DFT results

crystal  space group  case  theory  result  lab value
TlInN2  P3m1  +1% biaxial strain in the (10-10) plane  GGA-PBE  V/N 17.8 A^3/atom  -
trigonal zirconium sulfide (ZrS2)  P-3m1  -  HSE  calculated energy gap 1.41 eV  band gap 1.68 eV (C6, indirect)
rhombohedral magnesium zinc sulfide (Mg6ZnS7)  R-3m  -  mBJ  hole eff. mass (directional harmonic avg.) 1.020 m_e  -
tetragonal ordered Zr0.5Hf0.5N  P4/mmm  keeping the ZrTiN2 lattice  GGA-PBE  electronic density of states near the Fermi level (within about 0.2 eV) 0.274 states/eV per atom; average electron speed at the Fermi level 11.14 10⁵ m/s  -
C16 Zr2Ni  -  -  r²SCAN  V/N 18.3 A^3/atom  volume 18.32 Å³/atom (diffraction)
monoclinic PtNi2GeSi2  Pm  -  GGA-PBEsol  d_avg (Pt site to first-shell neighbours) 2.594 Å  -
orthorhombic ordered W0.6Mo0.4Si2  Fmmm  +3.6% [100]/[001] shear strain  CHGNet 0.3.0 (machine-learned potential)  strain-induced change in total energy 0.610 meV atom⁻¹; shear stress 0.458 GPa  -
NiO  -  sheet  GGA-PBE  total magnetic moment per atom 0.55 μB per atom  -